Simulation summary

With r²SCAN+rVV10, we obtain for CsGe2Br5 (110) in P1, triclinic a surface energy σ of 0.19 J m⁻².
In the lab, NbO2 (I41/a) shows a density of 5.9 g/cm³ (X-ray). In the lab, NbO2 (tetragonal, I41/a) shows a cohesive energy of 6.9272 eV per atom (0 K). Calculations on NbO2 in C2/m, monoclinic with r²SCAN+rVV10 yield a D_calc of 6.01 g/cc, an atomization energy per atom of 6.96 eV per atom and a total density of states (TDOS) at E_F of 0.008 per eV per atom.
Calculations on Mn4SbTe4 in I-4, tetragonal with r²SCAN yield a net spin moment of 1.89 Bohr magnetons per atom.
Calculations on ScTi4C4O (310) in I4/m, tetragonal with r²SCAN yield a vacuum work function of 3.60 eV.
With r²SCAN, we obtain for BaOs2Si2 (111) in Fddd, orthorhombic a vacuum work function of 2.91 eV.
Calculations on MgMo2O7 in P21/c, monoclinic with r²SCAN+U yield a computed E_g^dir of 4.08 eV.
Calculations on Cu2O3 in R-3c with Boltzmann equation in r²SCAN+U yield a relative contribution of phonon coherences to the lattice thermal conductivity at room temperature (BTE, r2SCAN+U) of 0.78 % and a mean phonon Γ/ω at room temperature (r2SCAN+U BTE) of 0.81 %.
Calculations on MgCd3Te4 in P-43m, cubic with full matrix elements in PBEsol, on HSE06's bands yield a μ_p (full-matrix-element calculation) of 76 cm²/(V s).
With r²SCAN+rVV10, we obtain for Sc4Se3S2 (001) in C2/m, monoclinic a surface energy σ of 0.69 J m⁻².
With r²SCAN, we obtain for ScTi2B2N2 in P63/mmc, hexagonal a D_calc of 4.73 g/cc, a decomposition energy (negative if stable) of 50 meV atom⁻¹, an atomization energy per atom of 6.66 eV per atom and a total density of states (TDOS) at E_F of 0.30 per eV per atom.
Calculations on Nb2VMoSe6 in P63/mcm, hexagonal with r²SCAN yield a volume of 20.6 Å^3/atom.
In the lab, Cd2P2Se6 (R-3) shows a band gap of 2.29 eV. With G0W0 with spin-orbit coupling, we obtain for Cd2P2Se6 in R-3, rhombohedral a computed energy gap of 2.32 eV.
With linear response in r²SCAN, we obtain for ScB2C2 in P4/mbm, tetragonal (spin-orbit: if heavy) an electron-phonon coupling constant λ of 0.44.
Calculations on BaMgSiS4 in Ama2, orthorhombic with r²SCAN yield a D_calc of 2.92 g/cc, a decomposition energy (negative if stable) of 11 meV atom⁻¹ and an atomization energy per atom of 4.49 eV per atom.
With AMSET without the carriers' screening of phonons (r²SCAN's bands fitted to HSE06's, with spin-orbit coupling), we obtain for Sc2S3 in Fddd, orthorhombic an AMSET hole drift mobility at T = 600 K of 9 cm²/(V s), a peak thermoelectric power factor (PF) for holes calculated with AMSET at 600 K of 7.4 μW/(cm K²), an AMSET thermopower at 600 K for 10¹⁹ cm⁻³ hole doping of 394 uV/K, a peak p-type ZT at 600 K with an assumed lattice thermal conductivity of 0.32, a μ_h (AMSET, 600 K, second-best axis) of 9 cm²/(V s) and an intrinsic hole–polar-phonon scattering rate at 600 K of 216.9 per ps.
When TiS2 (P-3m1) is measured, the formation enthalpy is -407 kJ/mol (powder, thermochemical tables of Kubaschewski et al.). Calculations on TiS2 in P63/mmc with HSE06+D3 yield a ΔH_f of -1.30 eV per atom.